Simulation summary

compound	space group	system	functional	remark	ω_max(Γ) [1/cm]	observed
ScCuNiSn	F-43m	-	GGA-PBEsol	without LO-TO splitting	241	-
Zn₂Si₂Bi₃Sb	#5	-	r²SCAN	without LO-TO splitting	315	-
orthorhombic perovskite InYO₃	-	under biaxial strain of -1.5% in the (001) plane	r²SCAN	without LO-TO splitting	642	unstrained InYO3 (P63cm): highest zone-centre phonon 611 cm⁻¹ (powder, 295 K, Raman)
MoVFeAl	P4mm	-	SevenNet-0 (machine-learned potential)	without LO-TO splitting	311	-
HfAg₃NaSe₄	#215	-	r²SCAN	without LO-TO splitting	237	-
BiCdSrK₂Sb	#24	-	GGA-PBEsol	without LO-TO splitting	162	-
InGa₃P₂Bi₂	#38	-	HSE	without LO-TO splitting	317	-
InHgTlCl₆	#149	-	GGA-PBEsol	without LO-TO splitting	258	-
MoHfGe	#62	under biaxial strain of +4.5% in the (100) plane	SevenNet-l3i5 (machine-learned potential)	without LO-TO splitting	253	-
AlB₃NAs₃	#6	-	GFN1-xTB (tight binding)	without LO-TO splitting	842	-
YCu2Si2	I4/mmm	-	vdW-DF3-opt2	without LO-TO splitting	453	-
V3Mo5	P4/mmm	-	HSE	without LO-TO splitting	323	-
cubic MoBaO₃	-	-3% axial strain in the [111] direction	PET-OMAD-S (machine-learned potential)	without LO-TO splitting	562	-
LaFeF6	Fm-3m	-1.6% biaxial strain in the (110) plane	PET-OMat-S (machine-learned potential)	without LO-TO splitting	594	-
GaCuRhMg	#216	-	HSE12s	without LO-TO splitting	300	-
CdS	#136	-	r²SCAN	without LO-TO splitting	315	CdS (F-43m): highest zone-centre phonon 246 cm⁻¹ (film, 4.1 nm, 100 K, in situ resonant Raman)